Computed values

monoclinic Bi<sub>2</sub>Sb<sub>4</sub>Se<sub>6</sub>Te<sub>3</sub> (C2/m) / PET-OMat-S+D3(BJ) (machine-learned potential) / formation enthalpy -0.2 eV per atom
monoclinic Ge<sub>3</sub>Si<sub>3</sub>N<sub>8</sub> (C2), O atom occupying a N lattice site (O<sub>N</sub>) (site 1 of 4), with 12.5% oxygen / PBEsol (remark: doubtful) / net μ<sub>spin</sub> per cell 0.360 μB / largest atomic spin magnetic moment 0.123 μB
YMnAl, (100) film, about 10 Å thick (on the ordered crystal's own axes), with Ga for the outermost Al / PBEsol / mean NN distance 2.587 Å / vertical distance between the top and bottom atoms 8.367 Å / substituent–host nearest-neighbor distance in the film 2.472 Å
orthorhombic TaAsO<sub>5</sub> (Pnma) / SevenNet-0+D3(BJ) (machine-learned potential) / formation enthalpy -2.1 eV per atom
tetragonal YScPb (I4/mmm) / rev-vdW-DF2 / density of states within about 0.2 eV of the Fermi energy 1.313 states/eV per atom
rock-salt RbCl, (0 0 1) face, d<sub>slab</sub> = 9.8 Å / PBEsol / electron affinity (EA) 1.2 eV [experiment: RbCl (Fm-3m): electron affinity 0.5 eV (film, photoelectric yield with synchrotron radiation)]
monoclinic BeHgZnTe<sub>3</sub> (Cm), (0 1 0) face, d<sub>slab</sub> = 6.4 Å / PBEsol / IP 5.2 eV
Ti₂NiMnO₆ (R3, No. 146), neutral manganese-site vacancy, periodic cell with 40 atoms / revPBE (remark: doubtful) / calculated width of the largest electronic gap close to E<sub>F</sub> 0.259 eV